First-principles data

AM05 predicts that high-pressure clinoenstatite (MgSiO3) (biaxially strained by -0.75% in the (001) plane) has an atomic volume of 10.1 Å3/atom. Experiment gives unstrained MgSiO3 (Pbca) a volume of 10.41 Å³/atom (diffraction). BEEF-vdW gives Pd2AgZn (Fm-3m) an atomic volume of 16.0 Å3/atom. PBEsol gives ordered Cd0.6Hg0.4S0.2Te0.8 (Imm2) (remark: without LO-TO splitting) a highest Γ-point phonon frequency of 229 cm-1. LDA gives 3R-TaS2 (-1% [0001] uniaxial strain) a DOS near EF (about ±0.2 eV) of 0.762 states/eV per atom, an average electron speed at the Fermi level of 2.828 10⁵ m/s, an E_strain of 0.376 meV/atom and a uniaxial tensile stress (negative in compression) of -0.566 GPa. r2SCAN predicts that ordered In0.25Ga0.25Al0.5N (R-3m) (at 10 GPa) has a dilatation ΔV/V of -3.735 %. r2SCAN predicts that Sn2AgCu2 (P-3m1) (remark: doubtful) has a DOS near EF (about ±0.2 eV) of 0.375 states/eV per atom. r2SCAN predicts that W2Ge3 (I4/mmm) has a DOS near EF (about ±0.2 eV) of 0.459 states/eV per atom, an orientationally averaged unscreened plasma frequency of 4.919 eV, an intraband plasma frequency ωp (E ∥ ab) of 4.919 eV, a Drude plasma frequency for light polarized along c of 4.918 eV, a ρ × λ (directional average) of 13.07 10⁻¹⁶ Ω m² and a resistivity–mean free path product in the basal plane of 12.10 10⁻¹⁶ Ω m². HSE06 predicts that CuMoNbTi (F-43m) has a DOS near EF (about ±0.2 eV) of 0.758 states/eV per atom and an average electron speed at the Fermi level of 4.167 10⁵ m/s. CHGNet 0.3.0 (machine-learned potential) predicts that Mo5Ta (P2/m) (+1% [100] uniaxial strain) has an atomic volume of 16.3 Å3/atom. PET-MAD-S 1.6 (machine-learned potential) gives Zn4CuLiLa2 (Amm2) a lowest zone-centre optic mode frequency (negative when imaginary) of 53.87 cm-1. WC predicts that Sn2CdPb2S5 (R-3m) (biaxially strained by +0.75% in the (0001) plane) has a calculated bandgap of 0.19 eV. HSE06 gives Al4Ga3As7 (I-4m2) a ΔEf of -0.56 eV per atom.